First-principles data

Within r²SCAN, cubic BaPtAs is found to have a modulus of rigidity of 24 GPa and an elastic modulus (E) of 66 GPa.
Within r2SCAN+U, ZnCo₃Fe₈O₁₆ (P4̄m2) is found to have a modulus of rigidity of 73 GPa and an elastic modulus (E) of 192 GPa.
Within r2SCAN+rVV10, SrNdCuS3 (Pnma) is found to have a modulus of rigidity of 34 GPa and an elastic modulus (E) of 85 GPa.
Ho5Sb4Se (I4/m) was studied in r2SCAN+rVV10, where its modulus of rigidity equals 46 GPa and its elastic modulus (E) equals 114 GPa.
RhAl₂ (Fm3̄m) was studied in r²SCAN, where its modulus of rigidity equals 40 GPa and its elastic modulus (E) equals 110 GPa.
L12 TiZn3 (Pm-3m) was studied in r²SCAN, where its modulus of rigidity equals 45 GPa and its elastic modulus (E) equals 119 GPa.
Within r2SCAN+U, Ca₃SnV₄(PO₄)₈ (Cm) is found to have a modulus of rigidity of 51 GPa and an elastic modulus (E) of 125 GPa.
Within r2SCAN+rVV10, Ga₂Se₃ (P3̄m1) is found to have a modulus of rigidity of 18 GPa and an elastic modulus (E) of 46 GPa. When Ga2Se3 (F-43m) is measured, the Young's modulus is 60.5 GPa (Berkovich nanoindentation).
cubic GeTe (Fm-3m) was studied in r²SCAN, where its modulus of rigidity equals 46 GPa and its elastic modulus (E) equals 106 GPa. As measured, GeTe (R3m) has a shear modulus of 20 GPa (resonant ultrasound spectroscopy at room temperature). As measured, GeTe (rhombohedral, R3m) has a Young's modulus of 58.5 GPa (ceramic, 300 K, derived from ultrasonic sound velocities).
Within r²SCAN, TaPt₂Be (P4/mmm) is found to have a modulus of rigidity of 121 GPa and an elastic modulus (E) of 312 GPa.
Li2MgSiO4 (Pc) was studied in r²SCAN, where its modulus of rigidity equals 52 GPa and its elastic modulus (E) equals 131 GPa.
Within r²SCAN, Ti₅Sn₂C₃ (R3̄m) is found to have a modulus of rigidity of 114 GPa and an elastic modulus (E) of 277 GPa.
TaNbN (P4/nmm) was studied in r²SCAN, where its modulus of rigidity equals 127 GPa and its elastic modulus (E) equals 329 GPa.
Ge₃Te₄ (R3̄m) was studied in r2SCAN+rVV10, where its modulus of rigidity equals 8 GPa and its elastic modulus (E) equals 24 GPa.
Dy₂FeN₃ (Immm) was studied in r²SCAN, where its modulus of rigidity equals 124 GPa and its elastic modulus (E) equals 307 GPa.
ordered GeTe₀.₅S₀.₅ (R3m) was studied in r2SCAN+rVV10, where its modulus of rigidity equals 24 GPa and its elastic modulus (E) equals 60 GPa.